Simulation summary

LDA run on PtTeSe (Pmn21, No. 31) finished: calculated band gap = 0.00 eV
GGA-PBEsol run on W2AlC (P63/mmc), -2.25% biaxial strain in the (10-10) plane, other dimensions held finished: density of states within about 0.2 eV of the Fermi energy = 0.557 states/eV per atom, strain energy = 24.15 meV per atom, average of the two in-plane principal stresses (tension taken as positive) = -13.95 GPa
HSE run on BeMn4Se2Te3 (Cm, No. 8), using the BeCd4Se2Te3 cell parameters finished: mean NN distance = 2.578 Å, average distance from the Mn site to its 4 nearest neighbors = 2.740 Å
MACE-MPA-0 (machine-learned potential) run on LiCa2SbO (P4/mmm, No. 123) finished: cell volume per atom = 20.2 A^3/atom
r²SCAN+D3(BJ) run on Ga3Al3P2Sb4 (P3m1, No. 156), using the Ga3Al3P2As4 cell parameters finished: density of states within about 0.4 eV of the Fermi energy = 0.043 states/eV per atom
GFN1-xTB (tight binding) run on In4As2PSb (I-4), +2% biaxial strain in the (001) plane finished: strain energy = 3.015 meV per atom, average of the two in-plane principal stresses (tension taken as positive) = 0.823 GPa
PBEsol+DMFT run on RuWO5 (I4mm, No. 107) finished: calculated band gap = 0.00 eV
GGA-PBEsol run on BaRh2Sb (R-3m, No. 166) finished: E_form = -0.51 eV/atom
evGW0@r²SCAN run on AlBNP (Pmc21), +3% biaxial strain in the (100) plane, other dimensions held finished: calculated band gap = 1.77 eV
HSE run on Heusler FeCo2Ga, uniaxial strain ∥ [111]: -1.5% finished: calculated band gap = 0.00 eV [measured: unstrained FeCo2Ga (Fm-3m): band gap = 0 eV (metallic, no gap)]
HISS+SOC run on IST (In3SbTe2) (Immm, No. 71), under 1 GPa finished: cell volume per atom = 28.3 A^3/atom
r²SCAN+D3(BJ) run on WNbS3Te (P3m1) finished: E_form = -0.89 eV/atom
HSE run on MgZnSe2 (I-42d, No. 122) finished: calculated band gap = 3.02 eV
BLYP+D3(BJ) run on Ba2MgS2I2 (I4/mmm, No. 139) finished: θD^el = 220.4 K
HSE run on NaAgZnS2 (P3m1, No. 156) finished: calculated direct gap Eg,dir = 0.773 eV, hole conductivity effective mass (directional harmonic mean) = 0.382 m0
GGA-PBEsol run on Ba2SeTe (R3m, No. 160) (remark: without LO-TO splitting) finished: highest phonon wavenumber at q = 0 (without LO–TO splitting) = 126 1/cm
PET-OMAD-S (machine-learned potential) run on Ga4AlP5 (I-4, No. 82) finished: VRH shear modulus G = 44.38 GPa, E_VRH = 112.2 GPa, elastic stiffness constant C11 = 129.3 GPa, elastic stiffness constant C12 = 49.17 GPa, elastic stiffness constant C13 = 59.44 GPa, elastic stiffness constant C33 = 119.3 GPa
r²SCAN run on Al4Ge (I4/m, No. 87) finished: density ρ = 3.673 g cm⁻³, mean NN distance = 2.820 Å, cell parameter a = 6.368 Å, unit-cell parameter c = 4.026 Å, average distance from the Ge site to its 12 nearest neighbors = 2.853 Å
GGA-PBEsol run on BaMg2O3 (Immm, No. 71) finished: VRH shear modulus G = 66.80 GPa, E_VRH = 168.0 GPa, νH = 0.257, longitudinal acoustic velocity (polycrystalline average) = 6.427 km s⁻¹, transverse elastic wave velocity in the polycrystal = 3.673 km s⁻¹
r²SCAN run on SrIr2O6 (P-31m, No. 162) finished: density of states within about 0.2 eV of the Fermi energy = 0.511 states/eV per atom, spin polarisation near the Fermi level = 51.88 %, highest spin magnetic moment among all atomic sites = 0.491 μB
r²SCAN+SOC run on Hf4AuC2P (P-6m2, No. 187) finished: density of states within about 0.2 eV of the Fermi energy = 0.379 states/eV per atom
r²SCAN+rVV10 run on eta-AuSn4 (Ccce, No. 68), uniaxial strain ∥ [100]: -1.5% finished: density of states within about 0.2 eV of the Fermi energy = 0.395 states/eV per atom
mBEEF run on Ti3Pt2PdCu2Al (Amm2, No. 38) finished: density of states within about 0.2 eV of the Fermi energy = 0.852 states/eV per atom
GGA-PBEsol run on Li2SnGeSeS3 (Cm, No. 8) finished: calculated band gap = 1.54 eV